DFT results

TiWSSe3 (P3m1, #156)
functional: r2SCAN+D3(BJ)
density of states within about 0.2 eV of the Fermi level: 0.312 states/eV per atom

TiPt6Pd (P4/mmm, #123), ε_biax = -1% in the (001) plane
functional: HSE06
density of states within about 0.2 eV of the Fermi level: 0.665 states/eV per atom
energy relative to the unstrained cell: 2.592 meV/atom
mean in-plane stress, positive in tension: -3.069 GPa

CaMn2Si2N (I4/mmm, #139)
functional: PBEsol
remark: not the ground state
density of states within about 0.2 eV of the Fermi level: 0.553 states/eV per atom
spin polarisation near the Fermi level: 36.85 %
shear modulus (Hill average): 48.52 GPa
Young's modulus (Hill average): 130.7 GPa
elastic constant C11: 151.7 GPa
elastic constant C12: 118.8 GPa

TiPdP (P-62m), on the lattice of ScPdP
functional: vdW-DF2
density of states within about 0.2 eV of the Fermi level: 1.128 states/eV per atom

dihafnium nitride (I41/amd, #141)
functional: MS2
density of states within about 0.2 eV of the Fermi level: 0.426 states/eV per atom

Ba2As (I4/mmm), +3% biaxial strain in the (100) plane
functional: PBEsol
density of states within about 0.2 eV of the Fermi level: 0.633 states/eV per atom
energy relative to the unstrained cell: 14.88 meV/atom
mean in-plane stress, positive in tension: 2.083 GPa

isoferroplatinum (FePt3), under biaxial strain of +1.6% in the (001) plane, other dimensions fixed
functional: PBEsol
remark: not the ground state
density of states within about 0.2 eV of the Fermi level: 1.167 states/eV per atom
mean Fermi velocity: 3.025 10⁵ m/s
spin polarisation near the Fermi level: -41.42 %
largest spin moment on one atom: 3.317 μB
energy relative to the unstrained cell: 12.30 meV/atom
mean in-plane stress, positive in tension: 8.240 GPa
lab value: unstrained FePt3 (Pm-3m): ordered moment = 3.3 μB (for Fe)

Li5Cu3 (P4/mmm)
functional: LDA
density of states within about 0.2 eV of the Fermi level: 0.371 states/eV per atom

Zr3VC2N2 (R-3m, #166)
functional: HSE06
remark: not the ground state; doubtful
density of states within about 0.2 eV of the Fermi level: 0.246 states/eV per atom

MoIr3 (P63/mmc, #194), ε_biax = +1.5% in the (0001) plane
functional: r2SCAN-L
density of states within about 0.2 eV of the Fermi level: 0.671 states/eV per atom
energy relative to the unstrained cell: 11.91 meV/atom
mean in-plane stress, positive in tension: 8.933 GPa

Ta3Mo (Immm), on the lattice of Zr3Mo
functional: PBEsol
density of states within about 0.2 eV of the Fermi level: 1.067 states/eV per atom
mean Fermi velocity: 4.003 10⁵ m/s

CoSi2Al6 (P-62m, #189)
functional: SCAN
density of states within about 0.2 eV of the Fermi level: 0.205 states/eV per atom

BaSrGa4 (F-43m)
functional: HSE06
density of states within about 0.2 eV of the Fermi level: 0.487 states/eV per atom
shear modulus (Hill average): 32.33 GPa
Young's modulus (Hill average): 77.21 GPa
elastic constant C11: 82.05 GPa
elastic constant C12: 22.05 GPa
elastic constant C44: 33.99 GPa

FePSe (Pmn21)
functional: PBEsol+SOC
density of states within about 0.2 eV of the Fermi level: 0.490 states/eV per atom
largest spin moment on one atom: 0.752 μB
largest orbital moment on one atom, in size: 0.020 μB

Nb2AuC (R-3m), +0.5% biaxial strain in the (10-10) plane
functional: r2SCAN
density of states within about 0.2 eV of the Fermi level: 0.496 states/eV per atom
mean Fermi velocity: 4.875 10⁵ m/s
energy relative to the unstrained cell: 0.760 meV/atom
mean in-plane stress, positive in tension: 1.711 GPa

CrIr3 (Pm-3m, #221)
functional: vdW-DF2
density of states within about 0.2 eV of the Fermi level: 0.858 states/eV per atom
mean Fermi velocity: 5.213 10⁵ m/s
spin polarisation near the Fermi level: 37.83 %
largest spin moment on one atom: 2.238 μB

Ni3InSn2 (P6/mmm, #191), ε_biax = +1.5% in the (0001) plane
functional: SG4
density of states within about 0.2 eV of the Fermi level: 0.367 states/eV per atom
energy relative to the unstrained cell: 5.828 meV/atom
mean in-plane stress, positive in tension: 3.630 GPa

HfVPtS6 (P3m1), on the lattice of HfNbPtS6
functional: rVV10
density of states within about 0.2 eV of the Fermi level: 0.321 states/eV per atom
spin polarisation near the Fermi level: 77.09 %
largest spin moment on one atom: 1.173 μB

SnPtGe (F-43m, #216), same cell size and shape as SnCoGe
functional: AM05
density of states within about 0.2 eV of the Fermi level: 0.370 states/eV per atom
mean Fermi velocity: 6.908 10⁵ m/s

Ag3Pt4Zn (I4/mmm)
functional: r2SCAN+D3(BJ)-ATM
density of states within about 0.2 eV of the Fermi level: 0.410 states/eV per atom

Ru2Cu (P63/mmc, #194)
functional: AM05
density of states within about 0.2 eV of the Fermi level: 1.136 states/eV per atom

zirconium(IV) carbide (P6/mmm, #191)
functional: TM
density of states within about 0.2 eV of the Fermi level: 0.414 states/eV per atom

SnSi2 (I41/amd), on the lattice of GeSi2
functional: SOGGA11
density of states within about 0.2 eV of the Fermi level: 0.117 states/eV per atom

MoMn2Si (Fm-3m)
functional: N12-SX
density of states within about 0.2 eV of the Fermi level: 0.180 states/eV per atom
mean Fermi velocity: 2.125 10⁵ m/s

Ba2AuIn3 (Cm, #8)
functional: MS-PBEl
density of states within about 0.2 eV of the Fermi level: 0.658 states/eV per atom

rock-salt zirconium(III) nitride (Fm-3m, #225), ε_biax = -0.8% in the (110) plane
functional: r2SCAN
density of states within about 0.2 eV of the Fermi level: 0.320 states/eV per atom
mean Fermi velocity: 10.48 10⁵ m/s
Drude plasma energy (mean over directions): 8.946 eV
resistivity times mean free path, ρλ (mean over directions): 6.670 10⁻¹⁶ Ω m²
energy relative to the unstrained cell: 2.333 meV/atom
mean in-plane stress, positive in tension: -4.033 GPa
lab value: ZrN (Fm-3m): plasma energy = 7.35 eV (film, 295 K, Drude-Lorentz fit to published optical spectra)

Si2GeSn (R3m, #160), under biaxial strain of +2.4% in the (0001) plane, other dimensions fixed
functional: AM05
density of states within about 0.2 eV of the Fermi level: 0.033 states/eV per atom

Sc4PAs3 (Cmmm, #65), -3% [010] uniaxial strain
functional: r2SCAN+SOC
density of states within about 0.2 eV of the Fermi level: 0.110 states/eV per atom
energy relative to the unstrained cell: 12.75 meV/atom
uniaxial stress, positive in tension: -7.112 GPa

Ta2GaGe (R3m, #160)
functional: r2SCAN+rVV10
density of states within about 0.2 eV of the Fermi level: 0.564 states/eV per atom
mean Fermi velocity: 5.447 10⁵ m/s

Y2PdZnAl4 (Amm2)
functional: LAK
density of states within about 0.2 eV of the Fermi level: 0.314 states/eV per atom

Ca2Pt3Sb (R-3m)
functional: PBEsol+SOC
density of states within about 0.2 eV of the Fermi level: 0.441 states/eV per atom

CdNbCu4 (F-43m, #216)
functional: HSE06
density of states within about 0.2 eV of the Fermi level: 0.595 states/eV per atom